Crystal  Symmetry  Method  Remark  Result  experimental value
orthorhombic copper tetracyanonickelate  Cmcm  r2SCAN+rVV10  -  slope of Eg versus pressure -66.2 meV/GPa; calculated band gap volume deformation potential 1.48 eV; calculated dE_g^dir/d ln V 1.52 eV; slope of ln(magnetic moment) vs. ln(volume) 0.06; B 22.3 GPa  -
monoclinic Bi2ZnCrO6  Cm  r2SCAN+U  -  slope of Eg versus pressure -1.4 meV/GPa; calculated band gap volume deformation potential 0.12 eV; calculated dE_g^dir/d ln V 0.64 eV; slope of ln(magnetic moment) vs. ln(volume) 0.13; B 87.0 GPa  -
orthorhombic tellurium trioxide  Pnna  r2SCAN  -  slope of Eg versus pressure 68.1 meV/GPa; calculated band gap volume deformation potential -5.23 eV; calculated dE_g^dir/d ln V -5.23 eV; B 76.9 GPa  -
Na2Ni(NH3)2(NH2)4  I4/m  r2SCAN+rVV10  -  slope of Eg versus pressure 246 meV/GPa; calculated band gap volume deformation potential -3.22 eV; calculated dE_g^dir/d ln V -3.22 eV; B 13.1 GPa  -
monoclinic PdGeTe3  C2/m  r2SCAN+rVV10  -  slope of Eg versus pressure -149 meV/GPa; calculated band gap volume deformation potential 3.11 eV; calculated dE_g^dir/d ln V 2.74 eV; B 20.9 GPa  -
monoclinic Ba2Cr2Ti4O13  C2/m  r2SCAN+U  -  slope of Eg versus pressure -11.7 meV/GPa; calculated band gap volume deformation potential 1.59 eV; calculated dE_g^dir/d ln V 1.47 eV; slope of ln(magnetic moment) vs. ln(volume) 0.13; B 136 GPa  -
Li6Ho(BO3)3  P21/c  r2SCAN  4f levels left out  slope of Eg versus pressure 50.1 meV/GPa; calculated band gap volume deformation potential -4.28 eV; calculated dE_g^dir/d ln V -4.28 eV; B 85.5 GPa  -
monoclinic Ca2FeN2  C2/m  r2SCAN  -  slope of Eg versus pressure -21.7 meV/GPa; calculated band gap volume deformation potential 1.67 eV; calculated dE_g^dir/d ln V 1.00 eV; slope of ln(magnetic moment) vs. ln(volume) 0.40; B 77.3 GPa  -
triclinic Bi6Ti3WO18  P1  r2SCAN  -  slope of Eg versus pressure -79.9 meV/GPa; calculated band gap volume deformation potential 5.75 eV; calculated dE_g^dir/d ln V 4.58 eV; B 72.0 GPa  -
tetragonal MgAu2O4  I41/a  r2SCAN  -  slope of Eg versus pressure -5.1 meV/GPa; calculated band gap volume deformation potential 0.56 eV; calculated dE_g^dir/d ln V 0.56 eV; B 109 GPa  -
tetragonal CuHg2BS4  I-4  r2SCAN  -  slope of Eg versus pressure 40.1 meV/GPa; calculated band gap volume deformation potential -3.23 eV; calculated dE_g^dir/d ln V -3.23 eV; B 80.6 GPa  -
orthorhombic Ba5HfN4F2  Amm2  r2SCAN  -  slope of Eg versus pressure 33.8 meV/GPa; calculated band gap volume deformation potential -1.99 eV; calculated dE_g^dir/d ln V -1.95 eV; B 59.0 GPa  -
tetragonal Zn3BeO4  I-42m  r2SCAN  -  slope of Eg versus pressure 16.3 meV/GPa; calculated band gap volume deformation potential -2.71 eV; calculated dE_g^dir/d ln V -2.71 eV; B 166 GPa  -
triclinic Li7P3S11  P-1  r2SCAN  -  slope of Eg versus pressure -56.9 meV/GPa; calculated band gap volume deformation potential 1.38 eV; calculated dE_g^dir/d ln V 1.34 eV; B 24.3 GPa  -
moganite-type AlPO4  P2/c  r2SCAN  -  slope of Eg versus pressure 130 meV/GPa; calculated band gap volume deformation potential -2.92 eV; calculated dE_g^dir/d ln V -2.80 eV; B 22.4 GPa  AlPO4 (phase not stated): bulk modulus 36 GPa
NASICON-type sodium zirconium arsenate  -  r2SCAN  -  slope of Eg versus pressure 4.9 meV/GPa; calculated band gap volume deformation potential -0.39 eV; calculated dE_g^dir/d ln V -0.39 eV; B 78.9 GPa  -
monoclinic Mn4FeO8  C2/m  r2SCAN+U  -  slope of Eg versus pressure -74.5 meV/GPa; calculated band gap volume deformation potential 6.14 eV; calculated dE_g^dir/d ln V 5.79 eV; slope of ln(magnetic moment) vs. ln(volume) 0.15; B 82.4 GPa  -
rhombohedral gallium oxide  R-3  r2SCAN  -  slope of Eg versus pressure 49.9 meV/GPa; calculated band gap volume deformation potential -9.25 eV; calculated dE_g^dir/d ln V -9.41 eV; B 185 GPa  Ga2O3 (C2/m): bulk modulus 182.6 GPa (single crystal, resonant ultrasound spectroscopy)
orthorhombic Na2YbCdSb2  Pmc21  r2SCAN+rVV10  -  slope of Eg versus pressure -20.3 meV/GPa; calculated band gap volume deformation potential 0.72 eV; calculated dE_g^dir/d ln V -0.33 eV; B 35.5 GPa  -
trigonal potassium hexafluororhenate(IV)  P-3m1  r2SCAN  -  slope of Eg versus pressure -17.1 meV/GPa; calculated band gap volume deformation potential 0.57 eV; calculated dE_g^dir/d ln V 0.46 eV; slope of ln(magnetic moment) vs. ln(volume) 0.01; B 33.3 GPa  -
Cs2PtF6  Fm-3m  r2SCAN  -  slope of Eg versus pressure -23.0 meV/GPa; calculated band gap volume deformation potential 0.40 eV; calculated dE_g^dir/d ln V 0.24 eV; B 17.2 GPa  -
monoclinic CH3KO4S  P21/c  r2SCAN+rVV10  -  slope of Eg versus pressure 151 meV/GPa; calculated band gap volume deformation potential -3.30 eV; calculated dE_g^dir/d ln V -3.35 eV; B 21.8 GPa  -
tetragonal calcium copper oxychloride  I4/mmm  r2SCAN  -  slope of Eg versus pressure 0.8 meV/GPa; calculated band gap volume deformation potential -0.03 eV; calculated dE_g^dir/d ln V 0.34 eV; slope of ln(magnetic moment) vs. ln(volume) 0.07; B 38.5 GPa  -
cubic RuSi64  P-43m  r2SCAN  -  slope of Eg versus pressure -22.1 meV/GPa; calculated band gap volume deformation potential 2.15 eV; B 97.6 GPa  -
monoclinic ordered KTe0.5S1.5  P21/c  r2SCAN+rVV10  -  slope of Eg versus pressure -111 meV/GPa; calculated band gap volume deformation potential 1.62 eV; B 14.6 GPa  -
alpha-calcium borohydride  Fddd  r2SCAN  -  slope of Eg versus pressure -141 meV/GPa; calculated band gap volume deformation potential 2.80 eV; calculated dE_g^dir/d ln V 2.80 eV; B 19.9 GPa  -
NaFeF4  P21/c  r2SCAN+U  -  slope of Eg versus pressure -11.4 meV/GPa; calculated band gap volume deformation potential 0.45 eV; calculated dE_g^dir/d ln V 0.52 eV; slope of ln(magnetic moment) vs. ln(volume) -0.03; B 39.4 GPa  -
rhombohedral SrAl2Sb2O7  R32  r2SCAN  -  slope of Eg versus pressure -45.0 meV/GPa; calculated band gap volume deformation potential 2.84 eV; calculated dE_g^dir/d ln V 1.34 eV; B 63.2 GPa  -
orthorhombic lead sulfide  Cmcm  r2SCAN+rVV10  -  slope of Eg versus pressure -17.0 meV/GPa; calculated band gap volume deformation potential 0.65 eV; calculated dE_g^dir/d ln V 1.74 eV; B 37.9 GPa  PbS (Fm-3m): pressure slope of the gap -91 meV/GPa (295 K, direct gap, optical absorption edge); PbS (phase not stated): bulk modulus 62.1 GPa (293 K, cubic, from single-crystal elastic constants)
monoclinic manganese metavanadate  C2/c  r2SCAN+U  -  slope of Eg versus pressure -68.2 meV/GPa; calculated band gap volume deformation potential 3.64 eV; calculated dE_g^dir/d ln V 4.01 eV; slope of ln(magnetic moment) vs. ln(volume) -0.11; B 53.3 GPa  -
monoclinic BiInTeS2  P21/m  r2SCAN+rVV10  -  slope of Eg versus pressure -64.6 meV/GPa; calculated band gap volume deformation potential 1.79 eV; calculated dE_g^dir/d ln V 1.41 eV; B 27.8 GPa  -
monoclinic Na3Mn2SbO6  C2/m  r2SCAN+U  -  slope of Eg versus pressure 19.6 meV/GPa; calculated band gap volume deformation potential -1.95 eV; calculated dE_g^dir/d ln V -1.96 eV; slope of ln(magnetic moment) vs. ln(volume) 0.07; B 99.2 GPa  -